Simulation summary

Task: estimate the HSE06 result for BaO6Sr5 in C2/m, No. 12.
Answer: calculated VBM–CBM gap 4.4 eV

Q: What does HISS give for HfLi2Au2Hg in Cm?
A: The calculated VBM–CBM gap is 0.0 eV.

Task: estimate the LDA result for a (11-20)-oriented Cl6Cr2In surface in P-31m, No. 162 (d_slab = 6.2 Å).
Answer: calculated VBM–CBM gap 0.3 eV

Q: What does PBEsol give for a (110)-oriented Cr4Mo3 surface in I4/mmm, No. 139 (d_slab = 10.5 Å)?
A: The calculated VBM–CBM gap is 0.0 eV.

Task: estimate the optB88-vdW result for Mg2LaPd2 in I4/mmm.
Answer: calculated VBM–CBM gap 0.0 eV

Task: estimate the LDA result for GaIn7S8 in Cm, No. 8.
Answer: calculated VBM–CBM gap 0.5 eV

Task: estimate the PBEsol result for a (110)-oriented AsRhTi surface in F-43m, No. 216 (d_slab = 10.3 Å) (remark: doubtful: the gap is so narrow that the bands may be crossed or inverted).
Answer: calculated VBM–CBM gap 0.0 eV

Q: What does HISS give for SnS in I4/m?
A: The calculated VBM–CBM gap is 1.9 eV.
In experiments on SnS (orthorhombic layered, Pnma), the band gap is 1.15 eV (80 K, optical absorption).

Q: What does HSE06 give for a (10-10)-oriented AlCu6Y2 surface in P-3m1, No. 164 (d_slab = 13.9 Å)?
A: The calculated VBM–CBM gap is 0.0 eV.

Q: What does r2SCAN+rVV10 give for MoNi2 in P6/mmm, No. 191?
A: The calculated VBM–CBM gap is 0.0 eV.

Task: estimate the HSE06 result for a (11-20)-oriented CoGe2PdSi2 surface in R3m, No. 160 (d_slab = 7.9 Å).
Answer: calculated VBM–CBM gap 0.0 eV

Task: estimate the r2SCAN result for a (0001)-oriented Pu2Rh9Ta surface in P-3m1, No. 164 (d_slab = 6.8 Å).
Answer: calculated VBM–CBM gap 0.0 eV